formula & symmetry & case & theory & computed lowest direct bandgap [eV] & experiment \\
\hline
TiPt$_3$S$_8$ & P-3m1 & - & MVS & 0.429 & - \\
Rb$_2$Ca$_2$AsSb & P4mm & - & M06 & 2.663 & - \\
Mg$_3$STe$_2$ & P-3m1 & - & HSE06 & 1.998 & - \\
Cs$_2$LiAgThO$_4$ & Cm & using the Rb$_2$LiAgThO$_4$ cell parameters & PBEsol & 2.963 & - \\
Sc$_3$YAlN$_5$ & I4mm & - & RS-DDH & 0.960 & - \\
CaTlO$_6$I & P312 & using the BaTlO$_6$I cell parameters & PBEsol & 1.367 & - \\
strontium selenide (SrSe) & R3m & - & PBE0 & 4.113 & SrSe (phase not stated): smallest direct gap = 4.47 eV (2 K, at X) \\
Cd$_2$Zn$_3$S$_2$Se$_3$ & Imm2 & - & LDA & 0.749 & - \\
NaAgCdSnO$_4$ & I-4 & - & HSE06 & 1.771 & - \\
Te$_2$O$_2$I$_7$Br & P1 & - & DD-r2SCANH & 2.393 & - \\
ordered Ga$_{0.4}$Al$_{0.6}$P & I-4m2 & using the Ga$_2$Al$_3$As$_5$ cell parameters & M06 & 2.614 & - \\
Mg5SSeTe3 & R3m, no. 160 & - & GW (G0W0@PBEsol) & 2.808 & - \\
ordered GaP$_{0.2}$As$_{0.8}$ & I-4m2 & - & HSE06 & 1.622 & GaP0.2As0.8 (alloy, F-43m): band gap = 1.62 eV (300 K) \\
Ga3Al2Sb5 & I-4m2 & - & DSH & 1.229 & Al0.4Ga0.6Sb (alloy, F-43m): band gap = 1.16 eV (300 K, cast ingot, p-type 8.6e17 to 2.8e18 cm-3, optical) \\
CuBS$_2$ & I-42d & uniaxially strained by +3% along [001] & DD-RSH-CAM & 3.312 & CuBS2 (I-42d): optical gap = 3.61 eV (at an unstated temperature, by diffuse reflectance, on a powder) \\
Rb$_2$SF$_4$Cl$_2$ & I4/mmm & using the Cs$_2$SF$_4$Cl$_2$ cell parameters & evGW0@r2SCAN & 5.267 & - \\